We ran DFT-r2SCAN on Sn4GeSe5 in I4 (remark: without LO-TO splitting) and found that its maximum zone-center phonon frequency (no LO-TO splitting) is 166 cm^-1.
When Al$_2$AuZr in P4/mmm is calculated with DFT-HSE06, the Debye temperature from elastic wave velocities is 369.4 K.
When Ti2TaBi in P4/mmm is calculated with TPSS, the average DOS within approximately ±0.2 eV of the Fermi level is 0.777 states/eV per atom and the average Fermi velocity is 3.326 10⁵ m/s.
We ran PET-OMat-S (machine-learned potential) on CoV$_2$ in I4/mcm and found that its E$_{form}$ is -0.10 eV atom⁻¹.
When GaRhS in Pmn2$_1$ (+1% uniaxial strain along [010]) is calculated with PET-MAD-S 1.6 (machine-learned potential), the lowest q = 0 optical phonon frequency ν$_{opt}$ (minus sign if imaginary) is 89.36 cm^-1.
We ran GFN1-xTB (tight binding) on diruthenium trioxide in Immm and found that its mean atomic volume is 12.0 Å^3/atom.
When GaNbSc$_2$C in P4/mmm is calculated with DFT-PBEsol, the average DOS within approximately ±0.2 eV of the Fermi level is 0.585 states/eV per atom, the polycrystalline shear modulus in the Voigt-Reuss-Hill approximation is 91.99 GPa, the E$_{Hill}$ is 224.7 GPa, the elastic stiffness constant C$_{11}$ is 268.1 GPa, the elastic stiffness constant C$_{12}$ is 39.01 GPa and the elastic stiffness constant C$_{13}$ is 64.21 GPa.
We ran BLYP on AlTi$_2$N in R$\bar{3}$m and found that its E$_{form}$ is -1.09 eV atom⁻¹.
We ran DFT-HSE06 on Zn$_4$CdMgO$_6$ in P3m1 and found that its calculated band gap is 1.81 eV.
When PdAuCu2 in R3m is calculated with r2SCAN+rVV10, the E$_{form}$ is -0.01 eV atom⁻¹.
We ran DFT-PBEsol on Zn$_2$Hg$_2$SSe$_3$ in R3m and found that its polycrystalline shear modulus in the Voigt-Reuss-Hill approximation is 19.29 GPa, its E$_{Hill}$ is 52.08 GPa, its elastic stiffness constant C$_{11}$ is 82.97 GPa, its elastic stiffness constant C$_{12}$ is 40.66 GPa, its elastic stiffness constant C$_{13}$ is 42.24 GPa and its elastic stiffness constant C$_{33}$ is 108.7 GPa.
When ZnBaOSe in P3m1 is calculated with HISS+SOC, the elastic stiffness constant C$_{33}$ is 79.96 GPa, the elastic stiffness constant C$_{44}$ is 26.74 GPa, the Poisson's ratio ν$_H$ in the Hill approximation is 0.316, the polycrystalline longitudinal sound velocity is 4.121 km s⁻¹, the speed of sound (shear waves, polycrystal) is 2.137 km s⁻¹ and the Debye temperature from elastic wave velocities is 251.1 K.
We ran r2SCAN+D3(BJ) on Te$_2$O$_3$F$_2$ in P$\bar{1}$ and found that its mean atomic volume is 14.4 Å^3/atom.
When HgCd$_2$Mg$_3$Te$_6$ in P3m1 is calculated with DFT (LDA), the calculated smallest valence-to-conduction band gap at the same k-point is 0.547 eV.
When CrTi$_4$ in I4/m (+3% biaxial strain in the (001) plane) is calculated with BLYP, the average DOS within approximately ±0.2 eV of the Fermi level is 1.486 states/eV per atom, the strain-induced change in total energy is 16.79 meV per atom and the mean in-plane stress (negative in compression) is 5.180 GPa.
We ran DFT-HSE06 on Pd$_2$NiTi in P4/mmm (at 6 GPa) and found that its mean atomic volume is 13.2 Å^3/atom.
When AuBa$_2$N in R3m is calculated with r2SCAN+rVV10, the electron effective mass is 0.44 m_e.
When AlInS$_3$ in R3c (-3% uniaxial strain along [0001]) is calculated with DFT-r2SCAN, the mean atomic volume is 19.2 Å^3/atom.
When WMoAgLaO$_8$ in I$\bar{4}$ is calculated with optB88-vdW, the calculated band gap is 2.87 eV.
When AlCoMnTa in F$\bar{4}$3m (at 1.5 GPa) is calculated with PET-OMat-S+D3(BJ) (machine-learned potential), the direction-averaged lattice contribution to the thermal conductivity at 300 K is 30.72 W/m-K and the κ$_l$,avg (300 K, no isotope scattering) is 30.72 W/m-K.
We ran DD-r2SCANH on Ga$_2$Al$_2$YN$_5$ in R3m and found that its calculated smallest valence-to-conduction band gap at the same k-point is 3.643 eV.
We ran DFT-r2SCAN on Ti2CSi in P63/mmc (+1% biaxial strain in the (0001) plane) and found that its average DOS within approximately ±0.2 eV of the Fermi level is 0.377 states/eV per atom, its strain-induced change in total energy is 2.741 meV per atom and its mean in-plane stress (negative in compression) is 3.276 GPa.
We ran TM on VGeAs in I4mm (remark: doubtful: the cell isn't fully relaxed) and found that its calculated band gap is 0.00 eV.
We ran GW (G0W0 from HSE06) on Ga$_3$BP$_4$ in R3m (+2% uniaxial strain along [0001]) and found that its calculated band gap is 1.90 eV.
When HgCuInSiS$_4$ in I$\bar{4}$ is calculated with DFT-HSE06, the mean atomic volume is 22.6 Å^3/atom.
When CsFr$_3$At$_4$ in Im$\bar{3}$m is calculated with r2SCAN+D3(BJ)-ATM, the direction-averaged hole mass m$_h$ (harmonic mean) is 0.875 m_e, the highest Γ-point phonon frequency of the simulation cell is 54.77 cm^-1 and the E$_{mix}$ (ref. FrAt and CsAt, both Pm$\bar{3}$m) is 0.590 meV per atom.
When tantalum disulphide in R$\bar{3}$m (+4.5% shear strain between [11-20] and [1-100]) is calculated with r2SCAN+D3(BJ) (remark: without LO-TO splitting), the maximum zone-center phonon frequency (no LO-TO splitting) is 382 cm^-1. Experiment gives unstrained TaS2 (2H, P63/mmc) a highest zone-centre phonon of 404 cm⁻¹ (single crystal, 300 K, Raman spectroscopy).
We ran r2SCAN+rVV10 on Al$_2$Co$_3$Nb in P4/mmm and found that its mean atomic volume is 12.0 Å^3/atom.
When Ir$_2$CaSrSi$_2$ in P4mm is calculated with DFT-HSE06, the mean atomic volume is 22.1 Å^3/atom.
We ran WC on Ga2AsSb in P3m1 (at 6 GPa) and found that its mean atomic volume is 23.7 Å^3/atom.
When VAgGe in P4/nmm is calculated with DFT-r2SCAN, the mean atomic volume is 16.4 Å^3/atom.
When HfRb$_2$Br$_4$I$_2$ in C2/m (on the lattice of Rb2TiBr4I2) is calculated with PET-OMat-S (machine-learned potential) (remark: without LO-TO splitting), the maximum zone-center phonon frequency (no LO-TO splitting) is 190 cm^-1.